First-principles data

tetragonal Al4PAs2Sb in #111 by DFT-r2SCAN → volume 24 Å³ per atom
3R-tungsten(IV) sulfide in #160 by PBE+D3(BJ) → volume 17 Å³ per atom [experimental value: volume 17.74 Å³/atom (diffraction)]
hcp zinc metal in #194 by MACE-MPA-0 (machine-learned potential) → volume 15 Å³ per atom [experimental value: volume 15.21 Å³/atom (diffraction)]
trigonal Li6Ta2NbO6 in #162 by DFT-PBEsol → volume 9 Å³ per atom
monoclinic TaMoSe4 in #8 by rev-vdW-DF2 → volume 21 Å³ per atom
orthorhombic HfZrC in #31 by PET-OMat-S (machine-learned potential) → volume 17 Å³ per atom
trigonal ZrTe2O8 in #164 by PET-OMAD-S+D3(BJ) (machine-learned potential) → volume 17 Å³ per atom
spinel CdAl2O4 in Fd-3m by DFT-PBEsol → volume 11 Å³ per atom